We ran WC on Zn$_{3}$STe$_{2}$ (space group No. 164) and found that its DOS near E$_{F}$ (about ±0.2 eV) is 0.312 states/eV per atom.
We ran LAK on LiOsO$_{3}$ (space group No. 167) and found that its DOS near E$_{F}$ (about ±0.2 eV) is 0.530 states/eV per atom.
We ran LAK on ordered SnSe$_{0.5}$Te$_{1.5}$ (space group No. 156) (fixed Mo$_{2}$SeTe$_{3}$ cell) and found that its DOS near E$_{F}$ (about ±0.2 eV) is 0.556 states/eV per atom.
When YAg$_{2}$ (space group No. 139) is calculated with r2SCAN meta-GGA, the DOS near E$_{F}$ (about ±0.2 eV) is 0.384 states/eV per atom and the mean Fermi velocity ⟨v$_{F}$⟩ is 6.024 10⁵ m/s.
When a 2D slab of NbS$_{2}$ (fixed VS$_{2}$ cell) is calculated with DFT (PBEsol), the DOS near E$_{F}$ (about ±0.2 eV) is 0.807 states/eV per atom.
When La$_{2}$FeAlO$_{6}$ (space group No. 123) (at p = 4 GPa) is calculated with DFT (PBEsol), the DOS near E$_{F}$ (about ±0.2 eV) is 0.251 states/eV per atom and the electron spin polarization in an energy window around E$_{F}$ is -57.80 %.
When hcp Ru (space group No. 194) ((0001) plane strained biaxially by +2%) is calculated with DFT (PBE), the DOS near E$_{F}$ (about ±0.2 eV) is 0.867 states/eV per atom, the mean Fermi velocity ⟨v$_{F}$⟩ is 6.068 10⁵ m/s, the E$_{strain}$ is 20.52 meV/atom and the mean in-plane stress σ$_{∥}$ (positive = tensile) is 11.58 GPa.
We ran DFT (PBE) on ScAg$_{2}$ (space group No. 139) (under uniaxial strain of +1% in the [110] direction) and found that its DOS near E$_{F}$ (about ±0.2 eV) is 0.430 states/eV per atom, its E$_{strain}$ is 0.952 meV/atom and its stress along the uniaxial loading direction (positive for tension) is 1.457 GPa.
We ran DFT (PBEsol) on Pd$_{3}$Ni$_{3}$Si$_{2}$ (space group No. 47) (remark: doubtful) and found that its DOS near E$_{F}$ (about ±0.2 eV) is 0.390 states/eV per atom.
We ran PBEsol+SOC on rock-salt LaAs (remark: doubtful) and found that its DOS near E$_{F}$ (about ±0.2 eV) is 0.115 states/eV per atom.
We ran DFT (PBEsol) on B2 VFe and found that its DOS near E$_{F}$ (about ±0.2 eV) is 1.332 states/eV per atom, its mean Fermi velocity ⟨v$_{F}$⟩ is 2.833 10⁵ m/s, its electron spin polarization in an energy window around E$_{F}$ is 61.00 %, its Hill-averaged shear modulus G$_{H}$ is 61.83 GPa, its aggregate Young's modulus Y (VRH) is 170.2 GPa and its single-crystal elastic constant C11 is 288.1 GPa. When it is measured, the shear modulus is 65.6 GPa (ultrasonic pulse-echo).
When ordered Hf$_{0.5}$Ti$_{0.5}$Si$_{2}$ (space group No. 38) is calculated with DFT (PBE) (remark: doubtful: the average over energy may be far from the value at the Fermi level itself, and can even change the other way), the DOS near E$_{F}$ (about ±0.2 eV) is 0.239 states/eV per atom.
When Ni$_{3}$Sn$_{3}$Sb (space group No. 8) ((100) plane strained biaxially by +1%) is calculated with DFT (PBE), the DOS near E$_{F}$ (about ±0.2 eV) is 0.463 states/eV per atom, the E$_{strain}$ is 1.686 meV/atom and the mean in-plane stress σ$_{∥}$ (positive = tensile) is 1.509 GPa.
We ran DFT (PBEsol) on HoOs$_{2}$Ge$_{2}$ (space group No. 139) and found that its DOS near E$_{F}$ (about ±0.2 eV) is 1.338 states/eV per atom, its electron spin polarization in an energy window around E$_{F}$ is -52.13 % and its largest local spin magnetic moment μ$_{spin}$ is 3.620 μ_B.
We ran DFT (PBEsol) on Ag$_{8}$S (space group No. 71) (relaxed from Immm) and found that its DOS near E$_{F}$ (about ±0.2 eV) is 0.191 states/eV per atom.
When AgCd (space group No. 221) is calculated with r2SCAN meta-GGA, the DOS near E$_{F}$ (about ±0.2 eV) is 0.245 states/eV per atom and the mean Fermi velocity ⟨v$_{F}$⟩ is 15.10 10⁵ m/s.